{"formula": "Zn3S2Se", "sg": "I-4m2", "case": "-1.5% biaxial strain in the (100) plane, other dimensions held", "xc": "r2SCAN", "average nearest-neighbor distance ⟨dNN⟩ [Å]": 2.334, "d_min(Se–first shell) [Å]": 2.406, "maximum distance from Se to its first-shell neighbors [Å]": 2.409}
{"formula": "hafnium diselenide", "sg": "R-3m", "case": "on the lattice of TiSe2", "xc": "HSE06", "calculated band gap [eV]": 0.00, "expt.": "unstrained HfSe2 (P-3m1): band gap = 1.1 eV"}
{"formula": "Zr6RuAlC4", "sg": "P-6m2", "xc": "r2SCAN", "heat of formation [eV per atom]": -0.83}
{"formula": "KGaS2", "sg": "I4/mcm", "xc": "PET-MAD-S 1.6 (machine-learned potential)", "elastic stiffness c44 [GPa]": 17.43, "Poisson's ratio νH in the Hill approximation": 0.223, "polycrystalline P-wave velocity [km s⁻¹]": 4.419, "polycrystalline transverse sound velocity [km s⁻¹]": 2.637, "Debye temperature from elastic wave velocities [K]": 304.7}
{"formula": "MoPt3", "sg": "Pmmn", "case": "-1.6% biaxial strain in the (100) plane", "xc": "MEAM (force field)", "minimum optical phonon frequency ω_min at the Γ point (imaginary modes negative) [cm-1]": 56.31}
{"formula": "B2AsN", "sg": "P-4m2", "case": "+1% biaxial strain in the (001) plane", "xc": "r2SCAN", "remark": "without LO-TO splitting", "top zone-centre optical mode [cm-1]": 855}
{"formula": "MnFeAl2", "sg": "P4/mmm", "case": "+2% biaxial strain in the (100) plane", "xc": "LDA", "magnetic moment [μB/atom]": 0.58, "expt.": "unstrained MnFeAl2 (alloy, Pm-3m): saturation moment per atom = 0.44 μB (2 K, SQUID)"}
{"formula": "Ba2IrCu", "sg": "R3m", "case": "+1.5% biaxial strain in the (0001) plane, other dimensions held", "xc": "PBEsol", "minimum optical phonon frequency ω_min at the Γ point (imaginary modes negative) [cm-1]": 57.19}